Computed values

Q: What does DFT-PBEsol give for Ba2PbO4 (Pbam, orthorhombic)?
A: The theoretical band gap is 1.20 eV.
In experiments on Ba2PbO4 (I4/mmm), the band gap is 1.45 eV (powder, diffuse reflectance).

Q: What does GFN1-xTB (tight binding) give for GeSi2 (Cm, monoclinic) (+1% [010] uniaxial strain)?
A: The theoretical band gap is 0.33 eV.

Task: estimate the DFT (LDA) result for NiRu (Pmm2, orthorhombic) (lattice parameters set to NiFe values).
Answer: theoretical band gap 0.00 eV

Q: What does GW (G₀W₀@PBE) give for ordered Sn0.5Si0.5O2 (Cmmm, orthorhombic) ((010) biaxial strain, ε = +1.5%)?
A: The theoretical band gap is 3.64 eV.

Q: What does PBE0 give for MnZn4S5 (P3m1, trigonal)?
A: The theoretical band gap is 2.96 eV.

Q: What does rSCAN give for NaYBi (I4/mmm, tetragonal)?
A: The theoretical band gap is 0.00 eV.

Q: What does DFT (LDA) give for CoN2 (P-3m1, trigonal)?
A: The theoretical band gap is 0.00 eV.

Task: estimate the HSEsol result for Fe3AsO7 (R3m, rhombohedral) (AFM stacking of FM (0001) layers).
Answer: theoretical band gap 3.63 eV

Q: What does PBE0@PBE give for orthorhombic CsPbBr3?
A: The theoretical band gap is 4.45 eV.

Task: estimate the DFT-HSE06 result for RbFeTe2 (C2/c, monoclinic) (lattice parameters set to KFeTe2 values).
Answer: theoretical band gap 1.25 eV

Q: What does RPBE give for HfTeF2 (P4/mmm) (remark: doubtful: the gap is so narrow that the bands may be crossed or inverted)?
A: The theoretical band gap is 0.12 eV.

Task: estimate the GFN1-xTB (tight binding) result for ordered WSe1.75Te0.25 (P3m1, trigonal) ((0001) biaxial strain, ε = -1.5%).
Answer: theoretical band gap 0.65 eV

Q: What does DFT-PBEsol give for IrPtSi2 (Pmn21) (-0.5% uniaxial strain along [100])?
A: The theoretical band gap is 0.00 eV.

Q: What does DFT-r2SCAN give for InB5As6 (Amm2, orthorhombic) (pressure: 6 GPa)?
A: The theoretical band gap is 0.00 eV.

Q: What does HSE06@PBE give for ordered AlIn0.5Ga0.5O3 (R3, rhombohedral) (+1.6% [11-20] uniaxial strain)?
A: The theoretical band gap is 4.68 eV.

Q: What does DFT-PBE give for ordered Ba0.5Sr0.5HfO3 (P4/mmm, tetragonal)?
A: The theoretical band gap is 3.71 eV.

Task: estimate the HSE06@PBE result for cubic BaZrO3 (Pm-3m) (at 8 GPa, started as Amm2).
Answer: theoretical band gap 5.13 eV
Experiment gives BaZrO3 (perovskite, Pm-3m) at ambient pressure a band gap of 5.0 eV (powder, optical spectroscopy).

Task: estimate the PBE+SOC result for ZrCo6Ge6 (P6/mmm) (-1.6% biaxial strain in the (11-20) plane).
Answer: theoretical band gap 0.00 eV

Task: estimate the DFT-PBEsol result for a 2D form of CdMnCl4 (uniaxially strained in-plane by +2%, normal to a shortest lattice vector, remaining dimensions unchanged).
Answer: theoretical band gap 1.80 eV

Q: What does WC give for Ga5AlN6 (P31m, trigonal) ((0001) biaxial strain, ε = +1.5%)?
A: The theoretical band gap is 2.10 eV.

Task: estimate the PBE+D4+U result for Pr3GaC (Pm-3m, cubic).
Answer: theoretical band gap 0.00 eV

Task: estimate the WC result for GaScN2 (P4/mmm).
Answer: theoretical band gap 0.00 eV

Q: What does LAK give for HfZrTi2O8 (C222) (+2% uniaxial strain along [010])?
A: The theoretical band gap is 2.91 eV.

Q: What does DFT-HSE06 give for GeGa2Te4 (R-3m) (on the lattice of GeSb2Te4)?
A: The theoretical band gap is 0.00 eV.

Task: estimate the DFT (LDA) result for ordered W0.5Mo0.5Se2 (Pmmn, orthorhombic).
Answer: theoretical band gap 0.74 eV
In experiments on W0.5Mo0.5Se2 (monolayer, P63/mmc), the optical gap is 1.57 eV (monolayer, 300 K, photoluminescence).

Q: What does DFT-r2SCAN give for CuH4BiO4 (P2/m, monoclinic)?
A: The theoretical band gap is 0.00 eV.

Q: What does r2SCAN+rVV10 give for GaBP2 (P-3m1, trigonal) (lattice parameters set to AlBP2 values)?
A: The theoretical band gap is 0.00 eV.

Q: What does PBE0@PBE give for HfSSe (P3m1, trigonal) (+1.5% [0001] uniaxial strain)?
A: The theoretical band gap is 1.95 eV.

Task: estimate the DFT-HSE06 result for InGaNSb (Pmm2, orthorhombic).
Answer: theoretical band gap 0.00 eV

Task: estimate the DFT-PBEsol result for Cu5CdO6 (Cm, monoclinic).
Answer: theoretical band gap 0.00 eV

Task: estimate the GW (G₀W₀@PBE) result for CuPt-ordered In0.5Al0.5P (R3m, rhombohedral).
Answer: theoretical band gap 1.99 eV
Measurements on In0.5Al0.5P (zincblende random alloy, F-43m) find a smallest direct gap of 2.6 eV (film, low-temperature optical absorption).

Task: estimate the DFT-PBE result for Zr2TaC (P63/mmc).
Answer: theoretical band gap 0.00 eV